Simulation summary

| crystal | space group | system | experiment | theory | remark | ionization energy [eV] |
|---|---|---|---|---|---|---|
| BP | P-6m2, hexagonal | nanosheet, 2 ML | - | DFT-LDA | doubtful | 5.60 |
| ZrAsBr | P3m1, trigonal | nanosheet, 2 ML | - | PBE+D3(BJ) | doubtful | 4.58 |
| Cu2O (111) surface | Pn-3m, cubic | 9.7 Å thick film | ionisation energy = 5.62 eV (cuprite, simple cubic, (111) face, 300 K, photoemission with 6 eV laser light) | DFT-LDA | - | 5.12 |
| zinc-blende CdSe (110) surface | - | 8.8 Å thick film | CdSe (wurtzite, P63mc): ionisation energy = 6.62 eV ((110) face, photothreshold) | GGA-PBE | - | 5.73 |